ordered In$_{0.5}$Ga$_{0.5}$AlO$_3$ in R$\bar{3}$ (uniaxially strained by +0.5% along [0001]) was studied in PET-OMAD-S (machine-learned potential), where its volume equals 10.6 A^3/atom.
Sn$_2$CdPbSe$_4$ in P2/m (uniaxially strained by +1.5% along [100]) was studied in PBEsol, where its volume equals 26.0 A^3/atom.
ZrRb$_2$ClI$_3$Br$_2$ in Cm (uniaxially strained by +3% along [001]) was studied in PET-OMat-S (machine-learned potential), where its volume equals 42.6 A^3/atom.
Al$_2$PtBa$_2$ in R$\bar{3}$m was studied in MACE-MPA-0 (machine-learned potential), where its volume equals 35.3 A^3/atom.
Within SevenNet-l3i5 (machine-learned potential), Al3PBi2 in P3m1 is found to have a volume of 28.4 A^3/atom.
Within Stillinger-Weber (force field), Hg5S2Te3 in Imm2 is found to have a volume of 29.9 A^3/atom.
H2AlBr5 in P1 was studied in HSE06+D3(BJ), where its volume equals 26.9 A^3/atom.
ZnBeGe$_2$As$_4$ in I$\bar{4}$ was studied in PBEsol+D3(BJ), where its volume equals 20.4 A^3/atom.
Within SevenNet-l3i5+D3(BJ) (machine-learned potential), GaScCO in R$\bar{3}$m is found to have a volume of 11.9 A^3/atom.
Bi$_2$Sb$_4$As$_3$Se$_3$ in P$\bar{1}$ was studied in HSE06, where its volume equals 26.0 A^3/atom.
Within PET-OMat-S+D3(BJ) (machine-learned potential), SbSeCl in Cmc2$_1$ is found to have a volume of 27.9 A^3/atom.
Ga$_3$N$_2$As in P3m1 was studied in MACE-MPA-0 (machine-learned potential), where its volume equals 14.9 A^3/atom.
Nb2Ta2CN2 in Imm2 was studied in SG4, where its volume equals 11.8 A^3/atom.
Within HSE12, AuCs$_3$F$_6$ in P$\bar{1}$ (external pressure of 4 GPa) is found to have a volume of 20.4 A^3/atom.
Ta4Mo in P-1 was studied in HSE06, where its volume equals 17.6 A^3/atom.
When unstrained Gd2Si2O7 (P-1) is measured, the volume is 12.29 Å³/atom (diffraction). Gd2Si2O7 in C2/m (+0.75% biaxial strain in the (100) plane) was studied in r2SCAN, where its volume equals 13.6 A^3/atom.
In experiments on unstrained AgCNS (Pnnm), the volume is 20.16 Å³/atom (diffraction). Within MACE-MPA-0+D3(BJ) (machine-learned potential), orthorhombic AgCNS in Pnnm ((001)-plane biaxial strain: -1%) is found to have a volume of 20.1 A^3/atom.
Within MS0, InHg$_2$AgTe$_3$Se in Cm is found to have a volume of 32.5 A^3/atom.
Experimentally, GeI2 (P-6m2) has a volume of 32.94 Å³/atom (diffraction). Within LDA, germanium diiodide (GeI$_2$) in R$\bar{3}$m is found to have a volume of 33.9 A^3/atom.
ordered Ga$_{0.4}$Al$_{0.6}$N in Imm2 (external pressure of 20 GPa) was studied in PET-OMat-S (machine-learned potential), where its volume equals 10.1 A^3/atom.
NaBrF$_2$ in P6$_3$/mmc was studied in r2SCAN, where its volume equals 18.1 A^3/atom.
Within HSE06+D3(BJ), ordered HfS$_{0.5}$Se$_{0.5}$Te in P3m1 is found to have a volume of 25.2 A^3/atom.
AlP in P42/mnm (+1.5% uniaxial strain along [001]) was studied in PBEsol, where its volume equals 21.5 A^3/atom.
Ga$_7$PSb$_6$ in I$\bar{4}$m2 was studied in PET-OMAD-S (machine-learned potential), where its volume equals 27.2 A^3/atom.